Computed values

SrZnGa in Imm2 by HSE06 -> V/N 24 Å3/atom
Cu2GeSeTe2 in Cm by r²SCAN+D3(BJ)-ATM -> V/N 25 Å3/atom
RuPt3 in Cmmm by vdW-DF2 -> V/N 17 Å3/atom
BaO2 in Fm-3m by r2SCAN -> V/N 20 Å3/atom [expt.: BaO2 (I4/mmm): volume = 16.52 Å³/atom (diffraction)]
AgCuSb2S4 in I-42m by SevenNet-l3i5 (machine-learned potential) -> V/N 23 Å3/atom
Mn3PtP in P-4m2 by PBEsol -> V/N 15 Å3/atom
MnCu2Sb in Fm-3m by SevenNet-l3i5 (machine-learned potential) -> V/N 16 Å3/atom
Cr2RuIr5 in I4/mmm by r2SCAN (remark: doubtful) -> V/N 14 Å3/atom